With r2SCAN, we obtain for orthorhombic MnMoN2 [No. 57] a ΔHf of -0.64 eV atom⁻¹.

With r2SCAN, we obtain for orthorhombic BeHfTe [No. 63] a ΔHf of -0.66 eV atom⁻¹.

With r2SCAN, we obtain for hexagonal Ir3Sc5 [No. 193] a ΔHf of -0.88 eV atom⁻¹.

Calculations on MgTa2N4 [Cmcm] with HSE06 yield a ΔHf of -1.06 eV atom⁻¹.

With r2SCAN, we obtain for monoclinic AsCuO4 [No. 15] a ΔHf of -0.96 eV atom⁻¹.

With r2SCAN+U, we obtain for monoclinic Li4Ni3O16Sb2Sn3 [No. 8] a ΔHf of -1.82 eV atom⁻¹.

With r2SCAN, we obtain for rhombohedral CdSTeZn [No. 160] a ΔHf of -0.58 eV atom⁻¹.

With r2SCAN+rVV10, we obtain for cubic Br6Cs2MgTl [No. 225] a ΔHf of -1.54 eV atom⁻¹.

Calculations on Y3U2O10 [C2/m] with r2SCAN yield a ΔHf of -3.76 eV atom⁻¹.

With r2SCANh, we obtain for monoclinic Bi6MoO12 [No. 4] a ΔHf of -1.44 eV atom⁻¹.

With r2SCAN, we obtain for tetragonal As4Mg2SiSn [No. 82] a ΔHf of -0.41 eV atom⁻¹.

With r2SCAN, we obtain for tetragonal MnSi2 (manganese disilicide) [No. 123] a ΔHf of -0.19 eV atom⁻¹.

Calculations on orthorhombic InS3Sm [No. 26] with r2SCAN yield a ΔHf of -1.58 eV atom⁻¹.

Calculations on betaII-lithium iron silicate with r2SCAN+U yield a ΔHf of -2.49 eV atom⁻¹.

Calculations on monoclinic Cl5Hg2K [No. 11] with r2SCAN+rVV10 yield a ΔHf of -1.21 eV atom⁻¹.

With r2SCAN, we obtain for tetragonal In5La [No. 123] a ΔHf of -0.36 eV atom⁻¹.

With r2SCAN, we obtain for delta′-dititanium nitride [No. 141] a ΔHf of -1.45 eV atom⁻¹. Experimentally, Ti2N (P42/mnm) has a formation enthalpy of -397.4 kJ/mol (handbook value quoted as experimental).

Calculations on BaGd2S4 [Pnma] with r2SCAN yield a ΔHf of -2.45 eV atom⁻¹.

With r2SCAN+rVV10, we obtain for orthorhombic SbScTe [No. 62] a ΔHf of -0.98 eV atom⁻¹.

With r2SCAN, we obtain for orthorhombic CoO6Y3 [No. 36] a ΔHf of -3.20 eV atom⁻¹.

Calculations on cinnabar (mercury sulfide) with r2SCAN+rVV10 yield a ΔHf of -0.24 eV atom⁻¹. In the lab, it shows a formation enthalpy of -13.9 kcal/mol, or -0.301 eV/atom (cinnabar, red form).

With r2SCAN, we obtain for rhombohedral FeRh (iron rhodium) [No. 166] a ΔHf of -0.08 eV atom⁻¹.

With HSE06, we obtain for monoclinic Al4CdO7 [No. 15] a ΔHf of -2.80 eV atom⁻¹.

With r2SCAN, we obtain for rhombohedral AlBa2Pt [No. 160] a ΔHf of -0.66 eV atom⁻¹.